Simulation summary

We ran DFT-PBE on Al2CuO4 (Fd-3m, No. 227) (remark: not the ground state; doubtful) and found that its density of states N(E) averaged over approximately EF ± 0.4 eV is 0.439 states/eV per atom.

We ran BLYP on TiNb (Pm-3m, No. 221) and found that its mean atomic volume is 18 Å³ per atom.

We ran DFT (LDA) on wurtzite ZnSe (P6_3mc, No. 186) and found that its D_calc is 5.513 g cm⁻³, its average nearest-neighbor distance ⟨dNN⟩ is 2.416 Å, its lattice parameter along the a axis is 3.938 Å, its lattice parameter c is 6.476 Å and its mean distance d_avg of the 4 nearest atoms from the Se site is 2.417 Å. As measured, it has a density of 5.266 g/cm³ (wurtzite) and a = 4.01, c = 6.54 Å (wurtzite).

When ZrNiLi2O4 (C2/m, No. 12) (uniaxially strained by -1.6% along [010]) is calculated with MACE-MPA-0 (machine-learned potential), the mean atomic volume is 10 Å³ per atom.

When RuAlLa2O6 (P4/mmm, No. 123) (pressurized to 1.5 GPa) is calculated with DFT (LDA), the lattice parameter along the a axis is 3.816 Å, the lattice parameter c is 7.616 Å, the D_calc is 7.513 g cm⁻³, the average nearest-neighbor distance ⟨dNN⟩ is 2.037 Å, the shortest Al–neighbor distance in the first coordination shell is 1.824 Å and the maximum distance from Al to its first-shell neighbors is 1.908 Å.

When GeBiSbS4 (I-4m2, No. 119) is calculated with PET-MAD-S 1.6 (machine-learned potential) (remark: without LO-TO splitting), the highest-frequency Γ mode without LO–TO splitting is 238 1/cm.

We ran MACE-MPA-0 (machine-learned potential) on Sc6InN7 (R-3m) (+3% biaxial strain in the (0001) plane, other dimensions held) and found that its energy difference ΔE with respect to the unstrained lattice is 30.61 meV per atom and its average in-plane stress (σxx + σyy)/2 (tensile > 0) is 13.18 GPa.

When CrPb2O5 (C2/m) (+1.6% uniaxial strain along [100]) is calculated with DFT-PBEsol, the calculated lowest direct bandgap is 1.894 eV.

When In4AsSb3 (P-4m2, No. 115) (pressurized to 2 GPa) is calculated with DFT-PBE, the relative volume change is -4.470 %.

We ran HSE03 on LuLaO3 (P3m1, No. 156) (ε_biax = +3% in the (0001) plane) and found that its calculated lowest direct bandgap is 4.979 eV. In experiments on LuLaO3 (Pnma), the optical gap is 5.6 eV (at an unstated temperature, on a single crystal).

We ran DFT-r2SCAN on CdVSc (I4mm, No. 107) (remark: doubtful: it includes the strain energy of another functional's geometry) and found that its heat of formation is 0.1 eV atom⁻¹.

When zinc-blende BP (F-43m) is calculated with GW (G0W0@LDA), the calculated lowest direct bandgap is 4.289 eV. As measured, BP (F-43m) has a smallest direct gap of 4.25 eV (film, photo- and electroreflectance).

We ran PET-MAD-S 1.6 (machine-learned potential) on GaCuSeTe (P3m1, No. 156) and found that its mean atomic volume is 25 Å³ per atom.

We ran PBE+D3(BJ) on alpha-LiH2N (I-4, No. 82) and found that its calculated band gap is 3.4 eV.

When Pb3SSe2 (P-3m1, No. 164) is calculated with DFT-PBE, the heat of formation is -0.6 eV atom⁻¹.

We ran DFT-PBEsol on Mo3WHf2N6 (P3m1, No. 156) (pressurized to 6 GPa) and found that its mean atomic volume is 10 Å³ per atom.

When Hf4S5SeTe2 (P3m1, No. 156) (in the Mo4S5SeTe2 lattice) is calculated with DFT-PBE (remark: doubtful), the density of states N(E) averaged over approximately EF ± 0.4 eV is 0.532 states/eV per atom.

When SnCdO3 (R32, No. 155) (in the ZnSnO3 lattice) is calculated with DFT-PBEsol, the calculated band gap is 0.9 eV. When unstrained SnCdO3 (perovskite) is measured, the band gap is 3.0 eV.

We ran LAK on Ga2InSc3N6 (C2/m, No. 12) (C2/m-ordered, unlike-pair fraction 40%) and found that its calculated band gap is 2.3 eV.

We ran CHGNet 0.3.0 (machine-learned potential) on NiO (R-3m, No. 166) (+1.8% shear, axes [1-100] and [0001]) and found that its energy difference ΔE with respect to the unstrained lattice is 0.532 meV per atom and its shearing stress (τ) is 1.174 GPa.

We ran DFT-PBE on Al2LaGe2 (P-3m1, No. 164) ((0001) plane strained biaxially by +1.5%, remaining dimensions unchanged) and found that its calculated band gap is 0.0 eV. In experiments on unstrained Al2LaGe2 (P-3m1), the band gap is 0 eV (a metal, no gap).

When MoTi3N2 (Imm2, No. 44) ((100) plane strained biaxially by -3%, remaining dimensions unchanged) is calculated with DFT-PBEsol, the energy difference ΔE with respect to the unstrained lattice is 31.54 meV per atom and the average in-plane stress (σxx + σyy)/2 (tensile > 0) is -14.66 GPa.

We ran PET-MAD-S 1.6 (machine-learned potential) on Ti2Ag5F13 (C2/m, No. 12) and found that its Voigt–Reuss–Hill shear modulus is 15.72 GPa and its modulus of elasticity (Hill average) is 43.48 GPa.

We ran MACE-MPA-0 (machine-learned potential) on YSi2TaO8 (I-4, No. 82) and found that its Voigt–Reuss–Hill shear modulus is 88.73 GPa, its modulus of elasticity (Hill average) is 232.2 GPa, its C11 is 378.3 GPa, its C12 is 169.7 GPa, its C13 is 129.7 GPa and its C33 is 253.7 GPa.

We ran DFT-r2SCAN on BaH2GeO4 (I-42d, No. 122) (pressurized to 6 GPa) and found that its calculated lowest direct bandgap is 5.326 eV.

When CdSrNa2Sb2 (Pmc2_1, No. 26) is calculated with DFT-r2SCAN, the hole effective mass (harmonic mean over directions) is 0.582 m₀, the Voigt–Reuss–Hill shear modulus is 16.07 GPa, the modulus of elasticity (Hill average) is 41.22 GPa, the polycrystalline Poisson's ratio ν (Hill average) is 0.282 and the vL (polycrystal) is 3.401 km s⁻¹.

When AlPtMo6 (Pm-3, No. 200) (ε_biax = +1.6% in the (110) plane) is calculated with PET-OMat-S (machine-learned potential), the energy difference ΔE with respect to the unstrained lattice is 7.291 meV per atom and the average in-plane stress (σxx + σyy)/2 (tensile > 0) is 4.693 GPa.

We ran DFT-PBEsol on TiSiO4 (Cmmm, No. 65) (remark: doubtful) and found that its average high-frequency dielectric constant is 5.740 and its mean long-wavelength refractive index is 2.396.

When β-GaSe is calculated with PBE+D3(BJ), the mean atomic volume is 25 Å³ per atom. Experiment gives GaSe (P63/mmc) a volume of 24.24 Å³/atom (diffraction).

We ran DFT-PBE on EuPd2PAs (P4mm) (remark: doubtful) and found that its density of states N(E) averaged over approximately EF ± 0.2 eV is 0.890 states/eV per atom and its spin polarization near EF is 57.15 %.

We ran PET-MAD-S 1.6+D3(BJ) (machine-learned potential) on AlGa3O6 (Cm) (+1.5% biaxial strain in the (001) plane, other dimensions held) and found that its energy difference ΔE with respect to the unstrained lattice is 6.171 meV per atom and its average in-plane stress (σxx + σyy)/2 (tensile > 0) is 6.301 GPa.

We ran DFT-PBE on In2GaAlAs4 (P-42m) (on the lattice of In2GaAlSb4) (remark: doubtful) and found that its Voigt–Reuss–Hill shear modulus is 20.84 GPa, its modulus of elasticity (Hill average) is 42.48 GPa, its C11 is 37.45 GPa, its C12 is 4.64 GPa, its C13 is 1.84 GPa and its C33 is 41.02 GPa.